{"formula": "HfNb4", "sg": "C2/m, #12", "xc": "rev-vdW-DF2", "V/N [Å³ per atom]": 18.7}
{"formula": "LaAu2Pt3", "sg": "Cmmm, #65", "xc": "DFT (LDA)", "V/N [Å³ per atom]": 18.9}
{"formula": "ordered BaSrTiSe2.5S1.5", "sg": "P1, #1", "xc": "DFT (PBEsol)", "V/N [Å³ per atom]": 27.9}
{"formula": "Ag2ZnPbS4", "sg": "I-4, #82", "case": "under biaxial strain of -1% in the (001) plane", "xc": "DFT (PBEsol)", "V/N [Å³ per atom]": 22.9}
{"formula": "InGa5Sb6", "sg": "R3, #146", "xc": "PET-OMAD-S (machine-learned potential)", "V/N [Å³ per atom]": 29.5}
{"formula": "AsVO4", "sg": "I4_1/amd, #141", "xc": "DFT (LDA)", "V/N [Å³ per atom]": 11.5}
{"formula": "4H-zinc sulphide", "case": "+1.6% axial strain in the [0001] direction", "xc": "DFT (PBEsol)", "V/N [Å³ per atom]": 19.4, "measured": "unstrained ZnS (4-layer polytype, P63mc): volume = 19.81 Å³/atom (diffraction)"}
{"formula": "VMnGa2", "sg": "F-43m, #216", "xc": "MACE-MPA-0 (machine-learned potential)", "V/N [Å³ per atom]": 13.6}
{"formula": "AgPbBi", "sg": "C2/m", "xc": "r2SCAN+SOC", "V/N [Å³ per atom]": 29.0}
{"formula": "SrBeSbH", "sg": "P3m1, #156", "case": "+1.5% axial strain in the [0001] direction", "xc": "DFT (PBEsol)", "V/N [Å³ per atom]": 18.7}
{"formula": "ordered La2Si1.5Ge0.5O7", "sg": "Pm, #6", "xc": "MACE-MPA-0 (machine-learned potential)", "V/N [Å³ per atom]": 15.4}
{"formula": "A15 Ta3Au", "xc": "DFT (LDA)", "V/N [Å³ per atom]": 17.0, "measured": "volume = 17.78 Å³/atom (diffraction)"}
{"formula": "molybdenum dinitride", "sg": "P6_3/mmc, #194", "xc": "PET-OMat-S (machine-learned potential)", "V/N [Å³ per atom]": 9.6}
{"formula": "BaLiSn", "sg": "P6_3/mmc, #194", "xc": "DFT (PBEsol)", "V/N [Å³ per atom]": 30.8}
{"formula": "aluminium vanadate", "sg": "C2/m, #12", "xc": "r2SCAN0", "V/N [Å³ per atom]": 10.7}
{"formula": "Ir4P4TeS3", "sg": "R3", "xc": "r2SCAN0", "V/N [Å³ per atom]": 15.8}
{"formula": "SrClBr", "sg": "P4/nmm, #129", "xc": "PET-OMAD-S (machine-learned potential)", "V/N [Å³ per atom]": 29.9}
{"formula": "NaAuBaSe2", "sg": "P2/c", "xc": "DFT (r2SCAN)", "V/N [Å³ per atom]": 30.0}
{"formula": "Sc3Bi2Se", "sg": "C2/m, #12", "xc": "BEEF-vdW", "V/N [Å³ per atom]": 25.5}
{"formula": "CdB", "sg": "R-3m, #166", "xc": "PET-OMat-S (machine-learned potential)", "V/N [Å³ per atom]": 14.0}
{"formula": "Pt3GeSi2", "sg": "Cm", "xc": "PET-OMat-S (machine-learned potential)", "V/N [Å³ per atom]": 16.6}
{"formula": "MgCN2", "sg": "Pnma", "case": "at 1.5 GPa", "xc": "DFT (PBEsol)", "V/N [Å³ per atom]": 10.3}
{"formula": "Ba2CaTaSe6", "sg": "C2/m, #12", "xc": "OFR2", "V/N [Å³ per atom]": 28.1}
{"formula": "SnSi3GeO9", "sg": "C2, #5", "xc": "DFT (r2SCAN)", "V/N [Å³ per atom]": 11.7}
{"formula": "YAsV2O8", "sg": "I-4m2, #119", "xc": "DFT (PBEsol)", "V/N [Å³ per atom]": 12.6}
{"formula": "KAs4O6Br", "sg": "P6/mmm", "xc": "DFT (r2SCAN)", "V/N [Å³ per atom]": 18.1, "measured": "volume = 17.91 Å³/atom (diffraction)"}
{"formula": "HfRh3", "sg": "R-3m, #166", "xc": "SevenNet-0 (machine-learned potential)", "V/N [Å³ per atom]": 15.5, "measured": "HfRh3 (Pm-3m): volume = 14.96 Å³/atom (diffraction)"}
{"formula": "NaBiSTe", "sg": "R3m, #160", "xc": "DFT (LDA)", "V/N [Å³ per atom]": 26.8}
{"formula": "CaAg2GeS4", "sg": "I222", "case": "+1.5% uniaxial strain along [100]", "xc": "AM05", "V/N [Å³ per atom]": 21.3}
{"formula": "Ba4BiAsO8", "sg": "Cmmm, #65", "xc": "r2SCAN+D3(BJ)+SOC", "V/N [Å³ per atom]": 16.6}
{"formula": "B4P2AsSb", "sg": "P-4m2", "xc": "optB86b-vdW", "V/N [Å³ per atom]": 13.7}
{"formula": "ScPS2", "sg": "Cm, #8", "xc": "DFT (r2SCAN)", "V/N [Å³ per atom]": 24.0}